Computed values

Formula; Symmetry; System; Theory; Remark; Result; expt.
ScIr3B2; P6/mmm; -; PET-OMat-S (machine-learned potential); -; ΔH_f -0.62 eV atom⁻¹; -
Ti2SiGe; Pmc21; 1 + 1 superlattice; MGGAC; -; N(E) within ~0.4 eV of E_F 0.375 states/eV per atom; -
VCoSiGe; P21/m; 2/2 superlattice; GAM; -; N(E) within ~0.4 eV of E_F 0.765 states/eV per atom; -
Ba3SrCa4Si4; Pm; -; PET-OMat-S (machine-learned potential); -; mean atomic volume 32.5 Å3/atom; -
CaYPd4Si2P2; Pmn21; 2/2 superlattice; GGA-PBEsol; -; mean atomic volume 16.4 Å3/atom; -
Y2Co3RuSi4; P-4m2; -; GGA-PBEsol; -; "density ρ 6.380 g/cc; mean distance to the closest neighbouring atom 2.430 Å; lattice parameter a 3.915 Å; lattice parameter c 9.645 Å; average nearest-neighbor distance around Si (CN = 5) 2.321 Å"; -
NbRu2Al; P4/mmm; -; PET-OMat-S (machine-learned potential); -; mean atomic volume 14.9 Å3/atom; NbRu2Al (Fm-3m): volume 14.43 Å³/atom (diffraction)
BaLiCuO2; Imma; 1/1 superlattice; PBEsol+D3; -; CBM effective mass 0.48 m_e; -
Ga2AlInPAs3; Pm; 3 + 3 superlattice; r²SCAN; -; calculated energy gap 0.89 eV; -
CoPdMnNi; R3m; 1/1 superlattice; GGA-PBEsol; doubtful; net spin moment 0.27 μB per atom; -
zirconium(IV) sulfide (ZrS2); R-3m; -; rev-vdW-DF2; -; CBM effective mass 0.52 m_e; -
YLa3O; Pm-3m; -; SevenNet-l3i5 (machine-learned potential); -; "shear modulus (VRH average) 15.41 GPa; VRH-averaged elastic modulus E 42.20 GPa; stiffness matrix element C11 80.28 GPa; stiffness matrix element C12 40.46 GPa; stiffness matrix element C44 12.97 GPa; maximum zone-centre vibrational frequency of the computational cell 194.0 cm⁻¹"; -